## Cu3PdNi4 in R-3m
MACE-MPA-0 (machine-learned potential) results
elastic constant C44: 58.86 GPa
highest zone-centre vibration of the computed cell: 278.4 cm⁻¹
energy of mixing from PdNi and CuNi in the R-3m structure: -3.881 meV/atom
Poisson's ratio (Hill average): 0.309
longitudinal speed of sound in a polycrystal: 5.294 km/s
transverse speed of sound in a polycrystal: 2.784 km/s

## TaNb in Fd-3m
BEEF-vdW results
elastic constant C44: 49.02 GPa
Poisson's ratio (Hill average): 0.370
longitudinal speed of sound in a polycrystal: 4.504 km/s
transverse speed of sound in a polycrystal: 2.046 km/s
elastic Debye temperature: 260.7 K
measured: TaNb (alloy, Im-3m): Debye temperature = 260 K (calorimetric, low-temperature specific heat)

## Si5Sn in I-4m2
GFN1-xTB (tight binding) results
elastic constant C44: 42.12 GPa
Poisson's ratio (Hill average): 0.305
Vickers hardness (empirical estimate): 5.484 GPa
longitudinal speed of sound in a polycrystal: 6.502 km/s
transverse speed of sound in a polycrystal: 3.442 km/s
elastic Debye temperature: 400.5 K

## Hg3ZnSeTe3 in R3m
GGA-PBEsol results
elastic constant C44: 13.98 GPa
Poisson's ratio (Hill average): 0.346
longitudinal speed of sound in a polycrystal: 2.979 km/s
transverse speed of sound in a polycrystal: 1.445 km/s
elastic Debye temperature: 153.3 K

## EuInAlGe2 in P3m1
PET-OMat-S (machine-learned potential) results
elastic constant C44: 23.06 GPa
Poisson's ratio (Hill average): 0.289
longitudinal speed of sound in a polycrystal: 3.764 km/s
transverse speed of sound in a polycrystal: 2.052 km/s
elastic Debye temperature: 235.1 K

## WCoAl5 in P4/mmm
PET-OMat-S (machine-learned potential) results
elastic constant C44: 76.83 GPa
Poisson's ratio (Hill average): 0.292
longitudinal speed of sound in a polycrystal: 6.122 km/s
transverse speed of sound in a polycrystal: 3.317 km/s
elastic Debye temperature: 446.6 K

## ordered Mg0.4Zn0.6Se in I4/mmm
MACE-MPA-0 (machine-learned potential) results
elastic constant C44: 37.94 GPa
Poisson's ratio (Hill average): 0.262
longitudinal speed of sound in a polycrystal: 4.696 km/s
transverse speed of sound in a polycrystal: 2.668 km/s
elastic Debye temperature: 325.8 K

## Ag2CdZrS4 in I-42m
PET-MAD-S 1.6+D3(BJ) (machine-learned potential) results
elastic constant C44: 8.31 GPa
Poisson's ratio (Hill average): 0.433
longitudinal speed of sound in a polycrystal: 3.920 km/s
transverse speed of sound in a polycrystal: 1.348 km/s
elastic Debye temperature: 157.9 K

## MgW4AlC2 in P-6m2
MACE-MPA-0 (machine-learned potential) results
elastic constant C44: 74.95 GPa
Poisson's ratio (Hill average): 0.307
longitudinal speed of sound in a polycrystal: 4.402 km/s
transverse speed of sound in a polycrystal: 2.321 km/s
elastic Debye temperature: 322.6 K

## HfNbMo3 in R3m
MACE-MPA-0 (machine-learned potential) results
elastic constant C44: 106.0 GPa
Poisson's ratio (Hill average): 0.357
longitudinal speed of sound in a polycrystal: 5.657 km/s
transverse speed of sound in a polycrystal: 2.664 km/s
elastic Debye temperature: 346.0 K

## Mn3Ni2 in P4/mmm
PET-OMat-S (machine-learned potential) results
remark: doubtful: it relaxed to a cell whose proportions differ from the given one's by over 8%
elastic constant C44: 92.79 GPa
Poisson's ratio (Hill average): 0.304
longitudinal speed of sound in a polycrystal: 5.097 km/s
transverse speed of sound in a polycrystal: 2.707 km/s
elastic Debye temperature: 390.9 K

## Mg2LaHgP3 in P63/mmc
GGA-PBEsol results
elastic constant C44: 20.45 GPa
Poisson's ratio (Hill average): 0.299
longitudinal speed of sound in a polycrystal: 4.622 km/s
transverse speed of sound in a polycrystal: 2.476 km/s
elastic Debye temperature: 287.4 K

## Ta5Pd2 in I4/mmm
EAM (force field) results
elastic constant C44: 82.21 GPa
Poisson's ratio (Hill average): 0.357
longitudinal speed of sound in a polycrystal: 4.093 km/s
transverse speed of sound in a polycrystal: 1.932 km/s
elastic Debye temperature: 249.2 K

## TaVIr2 in I-4m2
PET-OMat-S (machine-learned potential) results
elastic constant C44: 121.4 GPa
Poisson's ratio (Hill average): 0.331
longitudinal speed of sound in a polycrystal: 4.824 km/s
transverse speed of sound in a polycrystal: 2.426 km/s
elastic Debye temperature: 327.4 K

## Mg2HfZn6 in P6/mmm
SevenNet-l3i5 (machine-learned potential) results
elastic constant C44: 15.08 GPa
Poisson's ratio (Hill average): 0.367
longitudinal speed of sound in a polycrystal: 3.745 km/s
transverse speed of sound in a polycrystal: 1.718 km/s
elastic Debye temperature: 224.1 K

## Mg2WPt3 in P4/mmm
MACE-MPA-0 (machine-learned potential) results
elastic constant C44: 98.23 GPa
Poisson's ratio (Hill average): 0.288
longitudinal speed of sound in a polycrystal: 4.379 km/s
transverse speed of sound in a polycrystal: 2.389 km/s
elastic Debye temperature: 317.2 K